First-principles data

GW (G0W0 from r2SCAN) gives MoO3 (molybdenum(VI) oxide) in Cmcm a calculated band-gap energy of 1.03 eV. Experimentally, MoO3 (orthorhombic alpha-MoO3, Pnma) has a band gap of 3.2 eV.
HSE06 gives CsCaTbBr6 in P-31c (remark: 4f levels left out) a calculated band-gap energy of 5.93 eV.
HSE06 predicts that Bi3InSe6 in P21/m has a calculated band-gap energy of 1.19 eV. When Bi1.5In0.5Se3 (alloy, R-3m) is measured, the band gap is 0.6 eV (film, optical).
HSE06 gives PtI3 in C2/c a calculated band-gap energy of 1.00 eV.
HSE06 gives PdO2 (palladium dioxide) in R-3m a calculated band-gap energy of 2.66 eV.
HSE06 gives MoFeSn in F-43m a calculated band-gap energy of 0.57 eV.
r2SCAN+U+rVV10 gives VCs2Br5 in I4mm a calculated band-gap energy of 1.40 eV.
HSE06 predicts that Ni2VSe4 in C2/m has a calculated band-gap energy of 0.00 eV.
HSE06 gives NbTi2N3 in Immm a calculated band-gap energy of 0.00 eV.
r2SCAN predicts that PtNa2H6 in Fm-3m has a calculated band-gap energy of 3.98 eV.
r2SCAN predicts that AgCu3 in P4/nmm has a calculated band-gap energy of 0.00 eV.
r2SCAN gives NiSr2Ba in Pnna a calculated band-gap energy of 0.00 eV.
r2SCAN+rVV10 gives C20H24N4O8 in P-1 a calculated band-gap energy of 1.84 eV.
r2SCAN predicts that Rh3Y4 in I-43d has a calculated band-gap energy of 0.00 eV.
HSE06 gives Zn2FeTa2O8 in C2/c a calculated band-gap energy of 3.14 eV.
HSE06 predicts that V2SnBaO8 in C2/m has a calculated band-gap energy of 4.84 eV.